SevenNet-l3i5 (machine-learned potential) predicts that orthorhombic MnFe2Pd4Pt5 in Pmm2 has a bulk modulus of 193 GPa. PET-OMat-S (machine-learned potential) gives rhombohedral Fe4Pd2AlBi in R3m a bulk modulus of 110 GPa. PBE predicts that cubic YZn in Pm-3m (in the LaZn lattice) has a bulk modulus of 33 GPa. In experiments on unstrained YZn (Pm-3m), the bulk modulus is 64.2 GPa (single crystal, from single-crystal elastic constants). PET-OMAD-S (machine-learned potential) predicts that triclinic Sc3Al2InN6 in P1 (P1-type ordering) has a bulk modulus of 176 GPa.